Calculated properties

1. manganese(IV) sulfate (space group P-3): r²SCAN+U+rVV10 average volume per atom 11.6 Å^3/atom
2. In2UO6 (indium uranium oxide) (space group P321): r²SCAN+rVV10 average volume per atom 13.3 Å^3/atom
3. Er2MoO5 (space group P4/m): r2SCAN meta-GGA average volume per atom 12.8 Å^3/atom
4. Zr2Ta2CuC3 (zirconium tantalum copper carbide) (space group P63/mmc): r2SCAN meta-GGA average volume per atom 13.4 Å^3/atom
5. ZrRu2O7 (zirconium ruthenium oxide) (space group Pnna): r²SCAN+rVV10 average volume per atom 11.2 Å^3/atom
6. strontium bromide (space group Pnma): r2SCAN meta-GGA average volume per atom 35.2 Å^3/atom [observed: volume = 37.65 Å³/atom (diffraction)]
7. Fr2ScInCl6 (francium scandium indium chloride) (space group Fm-3m): HSEsol average volume per atom 32.8 Å^3/atom
8. MgCr2ZrTe5 (magnesium chromium zirconium telluride) (space group Cm): r²SCAN+rVV10 average volume per atom 26.1 Å^3/atom
9. Mn-Ni compound MnNi2 (space group I41/amd): r2SCAN meta-GGA average volume per atom 11.5 Å^3/atom
10. La12Cu5Si3BSe12S16 (space group P1): rev-vdW-DF2 average volume per atom 23.0 Å^3/atom
11. GaSnSbSe5 (space group P21/m): r²SCAN+rVV10 average volume per atom 26.6 Å^3/atom
12. Li3Y2InF12 (lithium yttrium indium fluoride) (space group P2/c): r2SCAN meta-GGA average volume per atom 11.6 Å^3/atom
13. AlSi3N5 (space group Cmc21): r2SCAN meta-GGA average volume per atom 10.5 Å^3/atom
14. Zn3InN3 (zinc indium nitride) (space group Cmc21): r2SCAN meta-GGA average volume per atom 13.5 Å^3/atom
15. BeO (space group F-43m): r²SCAN+rVV10 average volume per atom 6.8 Å^3/atom [observed: BeO (P63mc): volume = 6.90 Å³/atom (diffraction)]
16. Ta-Ir compound TaIr (space group P21/m): r2SCAN meta-GGA average volume per atom 16.1 Å^3/atom [observed: TaIr (Pmma): volume = 15.47 Å³/atom (diffraction)]